Simulation summary

1. NbV2W9 in Immm, no. 71, under +3.6% shear between [010] and [001]: DFT (PBEsol) DOS near E_F (about ±0.4 eV) 0.450 states/eV per atom, strain energy E_s 7.334 meV per atom, shear stress τ 4.197 GPa
2. La2RhIn8 in P4/mmm, +1.5% shear strain between [001] and [110]: DFT (PBEsol) DOS near E_F (about ±0.4 eV) 0.416 states/eV per atom, strain energy E_s 0.666 meV per atom, shear stress τ 0.584 GPa
3. Sr3CoZnO6 in R-3c, no. 167, ISPIN = 1: EV93 DOS near E_F (about ±0.4 eV) 0.627 states/eV per atom
4. Ti6VCrMn8 in I4/mmm, no. 139: DFT-LDA DOS near E_F (about ±0.4 eV) 0.913 states/eV per atom
5. β-tungsten oxide (W10O29): DFT (PBEsol) DOS near E_F (about ±0.4 eV) 0.117 states/eV per atom
6. Sr4Ni3PdIn4 in Pm, +2% biaxial strain in the (010) plane, other dimensions held: r2SCAN meta-GGA DOS near E_F (about ±0.4 eV) 0.622 states/eV per atom, mean biaxial stress (tension positive) 2.085 GPa
7. La3Cu4Sn4 in I-43m, no. 217, at the lattice parameters of La3Cu4Ga4: r2SCAN meta-GGA DOS near E_F (about ±0.4 eV) 0.542 states/eV per atom
8. Sr3Ag2Zn2Sb4 in P-3m1, +6.75% shear strain between [1-100] and [0001]: HSE06 hybrid DFT DOS near E_F (about ±0.4 eV) 0.030 states/eV per atom
9. Magnéli phase V9O17, (001) in-plane biaxial strain of +1.5%, no out-of-plane cell relaxation: r2SCAN meta-GGA (remark: doubtful: the cells may differ in a second way, such as a distortion that only some of them made, so their differences needn't come from the stated change) DOS near E_F (about ±0.4 eV) 0.397 states/eV per atom, largest atomic spin magnetic moment 1.304 Bohr magnetons, strain energy E_s 7.259 meV per atom
10. AuIn2 in Pnma, no. 62, biaxial ε_∥ = +0.8%, (100) plane: AM05 DOS near E_F (about ±0.4 eV) 0.393 states/eV per atom
11. Mn2Rh3Ge in P63/mmc, on the lattice of Mn2Co3Ge: HSE06 hybrid DFT DOS near E_F (about ±0.4 eV) 0.503 states/eV per atom, DOS spin polarization near E_F -6.78 %, largest atomic spin magnetic moment 4.321 Bohr magnetons
12. LiCu2F4 in Fd-3m, no. 227, at the lattice parameters of LiAg2F4: DFT-LDA DOS near E_F (about ±0.4 eV) 0.821 states/eV per atom, DOS spin polarization near E_F -75.51 %, largest atomic spin magnetic moment 0.409 Bohr magnetons
13. Sc8Ge4O in R-3m, no. 166, 5 GPa: DFT (PBEsol) (remark: doubtful: the average over energy may be far from the value at the Fermi level itself, and can even change the other way) DOS near E_F (about ±0.4 eV) 0.846 states/eV per atom
14. MnRhPd6 in P4/mmm, no. 123: PBEsol+SOC (remark: doubtful) DOS near E_F (about ±0.4 eV) 1.340 states/eV per atom, largest atomic spin magnetic moment 3.789 Bohr magnetons, largest orbital moment magnitude on any atom 0.055 Bohr magnetons
15. Pd2TeSe3 in Pc, no. 7, biaxial ε_∥ = +0.75%, (010) plane: rev-vdW-DF2 DOS near E_F (about ±0.4 eV) 0.580 states/eV per atom, strain energy E_s 0.521 meV per atom, mean biaxial stress (tension positive) 0.660 GPa
16. Pt5Se6Te4 in P-3m1: HISS DOS near E_F (about ±0.4 eV) 0.234 states/eV per atom
17. Nb5Ga3C in P63/mcm, no. 193: r2SCAN meta-GGA DOS near E_F (about ±0.4 eV) 0.391 states/eV per atom
18. CuIn4MnSe8 in R3m, no. 160: SOGGA11 DOS near E_F (about ±0.4 eV) 0.196 states/eV per atom, DOS spin polarization near E_F 72.20 %, largest atomic spin magnetic moment 3.902 Bohr magnetons
19. LaCoInGaBi in P1, no. 1: BEEF-vdW DOS near E_F (about ±0.4 eV) 0.402 states/eV per atom
20. Ba2MnTeO6 in P4/mmm, no. 123, ordered, space group P4/mmm, 33% unlike pairs: r2SCAN meta-GGA DOS near E_F (about ±0.4 eV) 0.101 states/eV per atom, DOS spin polarization near E_F 34.30 %, largest atomic spin magnetic moment 3.679 Bohr magnetons, energy per atom referenced to the Fm-3m atomic arrangement 85.95 meV per atom; vs experiment: Ba2MnTeO6 (Fm-3m): ordered moment = 4.34 μB (for Mn, 2.1 K, neutron powder diffraction)
21. Pt2Ag in I4/mmm: DFT (PBEsol) (remark: doubtful: it relaxed to a cell whose proportions differ from the given one's by over 8%) DOS near E_F (about ±0.4 eV) 1.049 states/eV per atom
22. Mn3Si4 in I4/mmm, no. 139, ferromagnetic order: MS-B86bl DOS near E_F (about ±0.4 eV) 0.456 states/eV per atom, DOS spin polarization near E_F -47.83 %
23. TaFe in Pm-3m, no. 221, noncoplanar tetrahedral spin state: WC DOS near E_F (about ±0.4 eV) 0.982 states/eV per atom, largest atomic spin magnetic moment 1.128 Bohr magnetons
24. LiBi3O8 in C2/m, no. 12: SCAN DOS near E_F (about ±0.4 eV) 0.111 states/eV per atom